DFT results

La2Ti2O7 in P21 was studied in r2SCAN+D4, where its enthalpy of formation equals -3.70 eV/atom.
fangite (Tl3AsS4) (at the r2SCAN+rVV10 geometry) was studied in hybrid DFT (HSE06), where its calculated band gap equals 2.18 eV. As measured, it has a band gap of 1.8 eV.
Within optB88-vdW, cubic FeNaCs2Cl6 is found to have a V/N of 27.4 Å³/atom. In experiments on it, the volume is 27.64 Å³/atom (300 K, diffraction).
Within vdW-DF-cx, delafossite InAgO2 in R-3m is found to have a cell length a of 3.283 Å and a length of lattice vector c of 18.922 Å. In the lab, InAgO2 (R-3m) shows a = 3.277, c = 18.878 Å (diffraction).
Within vdW-DF2, SnGa4Se7 in Pc is found to have an enthalpy of formation of -0.56 eV/atom.
PbF2 in Fm-3m was studied in HSE06+D3, where its calculated band gap equals 5.72 eV. When PbF2 (Fm-3m) is measured, the band gap is 5.0 eV (CaF2 type, approximate).
B2 RuAl in Pm-3m was studied in r2SCAN+rVV10, where its cell length a equals 2.976 Å. As measured, RuAl (Pm-3m) has a = 2.992 Å (quoted from Fleischer et al.).
Within rVV10, full-Heusler FeCo2Ge is found to have a cell length a of 5.766 Å. In the lab, FeCo2Ge (Fm-3m) shows a = 5.738 Å.
Within DFT (r2SCAN), Cr2AlC MAX phase in P63/mmc is found to have a C spin magnetic moment ms of 0.10 μB.
Within r2SCAN+D4, 1T-VSe2 is found to have an enthalpy of formation of -0.85 eV/atom.
Within LAK, ilmenite NiTiO3 in R-3 is found to have a cell length a of 5.070 Å and a length of lattice vector c of 13.917 Å. Measurements on NiTiO3 (R-3) find a = 5.031, c = 13.788 Å (ilmenite, 298 K).
Within RPBE, alpha-GaTe (remark: it relaxed far from the starting structure; the highest polar mode's) is found to have a TO phonon frequency at Γ of 254 cm-1.